Ba3La3MgSe8 in R-3m, no. 166, V_{Ba}^0, 30-atom host supercell, chemical potentials taken from the elemental phases; HSE06 hybrid DFT (remark: doubtful: it includes the strain energy of another functional's geometry); formation energy 2.3 eV
cubic perovskite F3MnRb; PBEsol+DMFT (remark: not the ground state); largest lasting moment of a d shell in the paramagnet 4.911 μB; largest instantaneous moment of a d shell 4.919 μB
(100)-oriented ordered AlP0.5As0.5 surface in Pmn2_1, no. 31, thickness t = 9.8 Å; HSE06 hybrid DFT; surface energy 0.8 J/m²
Ag7Cu2 in C2/m, no. 12, Cu_{Ag}^0 (site 2 of 4), supercell size: 27 atoms; r2SCAN+SOC (remark: doubtful); density of states within about 0.4 eV of the Fermi level 0.251 states/eV per atom
Se2Te5Zn7 in Cm, no. 8, Bi_{Te} (site 1 of 5), substituted fraction x = 1/15; r2SCAN meta-GGA; theoretical widest gap near the Fermi level 0.653 eV; theoretical gap between filled and empty levels 0.000 eV
LaSeO3F in P-1; HSEsol; theoretical smallest direct gap 5.752 eV; hole mass (harmonic mean over directions) 2.131 m_e
CdSnO3 in P21/m, (010) surface, 6.5 Å film; HSEsol; theoretical band gap 2.5 eV [measured: bulk CdSnO3 (perovskite): band gap = 3.0 eV]
BaHf4S8 in R-3m, no. 166; v2-sregTM; density of states within about 0.4 eV of the Fermi level 0.345 states/eV per atom
ordered GeS0.25Se0.75 in P2_1, no. 4; HSE06 hybrid DFT; theoretical widest gap near the Fermi level 1.493 eV; theoretical gap between filled and empty levels 1.493 eV [measured: GeS0.25Se0.75 (alloy, Pnma): band gap = 1.27 eV (nanostructure, diffuse reflectance)]
Mn3NiSi4Y2 in P-4m2, no. 115; vdW-DF2; density of states within about 0.4 eV of the Fermi level 0.693 states/eV per atom; spin polarisation near the Fermi level -13.13 %; largest spin moment on one atom 2.098 μB
Ca2Nb4IrPt3 in Amm2; GGA-PBEsol; bulk modulus 127 GPa
LuO4Ta in C2/m, no. 12; HSEsol+SOC; theoretical band gap 5.4 eV
(001)-oriented InRh4Sn6 surface in I-42m, no. 121, thickness t = 4.8 Å; r2SCAN+SOC; surface energy 1.1 J/m²
InNa2Se4Y in P2/m, no. 10; DD-r2SCANH; theoretical band gap 1.9 eV
BaSrCaFeO6 in F-43m, neutral Ba interstitial, 30-atom cell, from the pure elements; GGA-PBEsol; formation energy -0.3 eV
Ca6NiAs2 in P-62m, neutral Ca vacancy (11-fold site), 27-atom cell; GGA-PBEsol; density of states within about 0.4 eV of the Fermi level 0.566 states/eV per atom; spin polarisation near the Fermi level -1.14 %; net spin moment of the cell 1.483 μB; largest spin moment on one atom 0.056 μB